Calculated properties

With DFT (PBEsol), we obtain for YScGaN3 in P3m1 (+1% uniaxial strain along [11-20]) a mean strain normal to the load axis of -0.321 %.
Calculations on monoclinic Al3N4W in P2/m, monoclinic with PET-OMat-S (machine-learned potential) (remark: without LO-TO splitting) yield a highest optical phonon frequency at Γ of 687 cm-1.
With DFT (PBE), we obtain for cubic BaO3Ru (at 8 GPa) a magnetic moment per atom of 0.23 μB/atom. As measured, BaO3Ru (3C cubic perovskite, Pm-3m) at ambient pressure has a saturation moment per atom of 0.16 μB.
With DFT (PBEsol), we obtain for TlYGe2N4 in I-4 (remark: doubtful) a ΔE_f of -0.31 eV atom⁻¹.
With SCAN, we obtain for rhombohedral InO3Sc in R3c, rhombohedral a conduction-band effective mass of 0.39 mₑ.
Calculations on a sheet of MoReTe4 with DFT (PBEsol) yield a workfunction of 4.46 eV.
Calculations on cubic PtSbY in F-43m, cubic (-2% equibiaxial strain in (001)) with r2SCAN+SOC yield a strain energy of 11.88 meV atom⁻¹ and an average in-plane stress (tensile positive) of -4.112 GPa.
With SevenNet-l3i5 (machine-learned potential), we obtain for orthorhombic BaS3Ti in Amm2, orthorhombic a volume per atom of 22.7 Å³ per atom. Experiment gives BaS3Ti (P63/mmc) a volume of 22.92 Å³/atom (diffraction).
Calculations on rhombohedral O3SiZn in R32, rhombohedral with r2SCAN meta-GGA yield a conduction-band effective mass of 0.33 mₑ.
Calculations on HfZr2GeO8 in Amm2 with HSE06 hybrid DFT yield a computed lowest direct band-gap energy E_dir of 3.994 eV.
Calculations on a sheet of CaI6Mg2 with PBEsol+D3 yield an electron affinity χ of 2.74 eV.
Calculations on rhombohedral HgNa4P2 in R-3m, rhombohedral with rev-vdW-DF2 yield a hole effective mass (harmonic mean over directions) of 0.727 mₑ.
With DFT (PBE), we obtain for trigonal N3TiZr2 in P-3m1, trigonal a volume per atom of 11.3 Å³ per atom.
Calculations on trigonal ordered Ga0.75Al0.25As in P3m1, trigonal (at 2 GPa) with DFT (PBE) yield a conduction-band effective mass of 0.05 mₑ.
Calculations on orthorhombic MnNi2P2Sc in Pmn21, orthorhombic (+3% equibiaxial strain in (001)) with DFT (PBEsol) yield a magnetic moment per atom of 0.61 μB/atom.
Calculations on karrooite (MgTi2O5) in Cmcm (+1% biaxial strain in the (001) plane) with rigid-ion Morse (force field) yield a strain energy of 2.442 meV atom⁻¹ and an average in-plane stress (tensile positive) of 3.309 GPa.
With r2SCAN meta-GGA, we obtain for tetragonal Hf2O9SnSr3 in P4/mmm, tetragonal (sheared by +5.4% between the [110] and [001] axes) a computed lowest direct band-gap energy E_dir of 3.699 eV.
With DFT (PBEsol), we obtain for 8H-ZnS in P63mc (at 2 GPa) a lattice parameter a of 3.758 angstrom, a length of lattice vector c of 24.58 angstrom, a crystallographic density D_x of 4.307 g/cm^3, a mean NN distance of 2.301 angstrom, a shortest S–neighbor distance in the first coordination shell of 2.301 angstrom and a d_max from S to its first coordination shell of 2.306 angstrom. Experiment gives ZnS (8H, P63mc) at ambient pressure a = 3.82, c = 24.96 Å. Experiment gives ZnS (phase not stated) at ambient pressure a density of 4.079 g/cm³ (300 K).
With PBE+U, we obtain for Sr2VGaO5 in Ima2 a volume per atom of 14.0 Å³ per atom.
With AM05, we obtain for orthorhombic Ga4N5Y in Immm, orthorhombic a computed bandgap energy of 0.35 eV.
With PET-MAD-S 1.6 (machine-learned potential), we obtain for triclinic AgLuO12Ta4 in P-1, triclinic (remark: without LO-TO splitting) a highest optical phonon frequency at Γ of 851 cm-1.
Calculations on monoclinic SSeSn in Cm, monoclinic (+2.4% (100) biaxial strain, out-of-plane dimension fixed) with GLLB-SC yield a computed bandgap energy of 1.36 eV. Experiment gives SSeSn (alloy, P-3m1) a band gap of 1.59 eV (nanostructure, diffuse reflectance).
With DFT-LDA, we obtain for cubic AuLiSnZn in F-43m, cubic (at 1.5 GPa) an electronic density of states near the Fermi level (within about 0.2 eV) of 0.216 states/eV per atom and a mean Fermi velocity ⟨v_F⟩ of 11.01 10⁵ m/s.
Calculations on tetragonal AlLa2O6Sc in P4/mmm, tetragonal (at 2.5 GPa) with r2SCAN meta-GGA yield a (V − V_0)/V_0 of -1.283 %.
Calculations on cubic GeMgSr in F-43m, cubic with SevenNet-l3i5 (machine-learned potential) yield a Voigt–Reuss–Hill shear modulus of 14.55 GPa, a modulus of elasticity (Hill average) of 38.84 GPa, a c11 of 71.93 GPa, a c12 of 22.82 GPa, a c44 of 10.10 GPa and a Voigt-Reuss-Hill Poisson ratio ν_VRH of 0.335.
Calculations on monoclinic CoGe4NiPd2 in Pm, monoclinic with DFT (PBE) yield an electronic density of states near the Fermi level (within about 0.2 eV) of 0.334 states/eV per atom.
With PBEsol+D3, we obtain for delafossite CuInO2 in R-3m, rhombohedral (+1.6% (11-20) biaxial strain, out-of-plane dimension fixed) (remark: without LO-TO splitting) a highest optical phonon frequency at Γ of 617 cm-1. In experiments on unstrained CuInO2 (3-layer polytype, R-3m), the highest zone-centre phonon is 678 cm⁻¹ (powder, Raman).
Calculations on HfTiN2 in P4/mmm (at 5 GPa) with r2SCAN+rVV10 yield an electronic density of states near the Fermi level (within about 0.2 eV) of 0.377 states/eV per atom and a mean Fermi velocity ⟨v_F⟩ of 7.940 10⁵ m/s.
Calculations on orthorhombic MnO4P in Cmcm, orthorhombic (-1% equibiaxial strain in (001)) with DFT (PBEsol) yield a magnetic moment per atom of 0.67 μB/atom.
With r2SCAN+rVV10, we obtain for 1T-HfSe2 (-0.5% [11-20] uniaxial strain) a volume per atom of 25.1 Å³ per atom.
With DFT (PBE), we obtain for hexagonal FLaMg2Te3 in P-6m2, hexagonal a hole effective mass (harmonic mean over directions) of 0.435 mₑ.
With r2SCAN meta-GGA, we obtain for cubic LaNaO6Sn2 in Fm-3m, cubic a volume per atom of 13.1 Å³ per atom.